compound  symmetry  case  method  remark  result  lab value
HfZrN2  P4/mmm  -  WC+SOC  -  density of states N(E) averaged over approximately EF ± 0.2 eV 0.302 states/eV per atom; ⟨vF⟩ 10.28 10⁵ m/s  -
ZrTiSe2Te2  -  free-standing 2D crystal, +3% biaxial strain in its plane  GGA-PBEsol  -  calculated bandgap 0.00 eV  -
zinc-blende ZnS  F-43m  -2.4% biaxial strain in the (001) plane  revPBE  -  harmonic mean of the directional hole effective masses 0.381 m_e  unstrained ZnS (zincblende, F-43m): hole mass = 0.59 m_e (300 K)
Ga3AlAs2P2  Cm  -  SevenNet-0 (machine-learned potential)  without LO-TO splitting  highest-frequency Γ mode without LO–TO splitting 383 cm⁻¹  -
Ni3Sn2Sb2  Cm, #8  -  PET-OMat-S (machine-learned potential)  -  bulk modulus B 98 GPa  -
germania  C2221, #20  +2% biaxial strain in the (001) plane  r²SCAN  -  conduction-band effective mass 0.48 m_e  -
CaMnBi2  P4/nmm, #129  +3.6% biaxial strain in the (100) plane  GGA-PBEsol  -  mean atomic volume 27.2 Å3/atom  unstrained CaMnBi2 (P4/nmm): volume = 28.05 Å³/atom (diffraction)
Rh3Ge  Pm-3m, #221  -  PET-OMat-S (machine-learned potential)  -  bulk modulus B 209 GPa  -
B4 magnesia  -  -  PET-MAD-S 1.6 (machine-learned potential)  -  bulk modulus B 115 GPa  MgO (rocksalt, Fm-3m): bulk modulus = 161.6 GPa (single crystal, ultrasonic resonance)
Cr2Te3  P-31c  +3% biaxial strain in the (0001) plane, other dimensions held  GGA-PBEsol  doubtful: the average over energy may be far from the value at the Fermi level itself, and can even change the other way  density of states N(E) averaged over approximately EF ± 0.4 eV 0.378 states/eV per atom  -
Mg4HfTiO8  P2221, #17  -  r²SCAN  doubtful  conduction-band effective mass 5.25 m_e  -
ThCr2Si2-type LaCo2P2  I4/mmm, #139  -  GGA-PBE  -  magnetic moment 0.19 μ_B/atom  net moment = 0.184 μB/atom (at 2 K, from Arrott plots of the magnetisation, on a single crystal)
PbSi2  P3m1, #156  on the lattice of SnSi2  GGA-PBE  -  bulk modulus B 68 GPa  -
Pd3Cu  Cmmm, #65  -  GGA-PBEsol  -  largest Cu–ligand distance in the first coordination shell 2.706 Å  -
CdZn3S4  Pm, #6  -  SevenNet-0 (machine-learned potential)  -  mean atomic volume 21.6 Å3/atom  -
Mo4S3Se5  Pm  +0.5% uniaxial strain along [100]  GFN1-xTB (tight binding)  doubtful: it relaxed to a cell whose proportions differ from the given one's by over 8%  conduction-band effective mass 0.98 m_e  -
InAgF2Cl2  P4mm, #99  at 3 GPa  r²SCAN  -  density of states N(E) averaged over approximately EF ± 0.2 eV 0.191 states/eV per atom  -
Sn2SSe  C2/m, #12  on the lattice of Ge2SSe  GGA-PBEsol  -  mean nearest-neighbour distance 2.697 Å; mean Sn-site bond distance (CN = 6) 2.726 Å  -
GaGeN2  P63/mmc, #194  -  r²SCAN  -  density of states N(E) averaged over approximately EF ± 0.2 eV 0.335 states/eV per atom  -
2H-indium(III) arsenide  -  -  revPBE  -  mean atomic volume 30.1 Å3/atom  InAs (F-43m): volume = 27.79 Å³/atom (diffraction)
CdZnTe2  P-4m2  +1.6% uniaxial strain along [001]  GGA-PBEsol  -  harmonic mean of the directional hole effective masses 0.157 m_e; strain-induced change in total energy 0.818 meV/atom; uniaxial stress (tension positive) 0.549 GPa  -
Mo6SnS8  R-3, #148  -  GGA-PBEsol  -  crystallographic density Dx 5.869 g cm⁻³; mean nearest-neighbour distance 2.417 Å; cell parameter a 9.065 Å; c 11.34 Å; mean Sn-site bond distance (CN = 8) 2.969 Å  a = 9.206, c = 11.364 Å (diffraction)
indium(III) nitride  -  +3% biaxial strain in the (0001) plane  MACE-MPA-0 (machine-learned potential)  without LO-TO splitting  highest-frequency Γ mode without LO–TO splitting 522 cm⁻¹  InN (F-43m): highest zone-centre phonon = 457 cm⁻¹ (film, Raman scattering)
rutile SnO2  P42/mnm  -  r2SCAN+D3(BJ)  without LO-TO splitting  highest-frequency Γ mode without LO–TO splitting 772 cm⁻¹  highest zone-centre phonon = 782 cm⁻¹ (rutile, single crystal, B2g)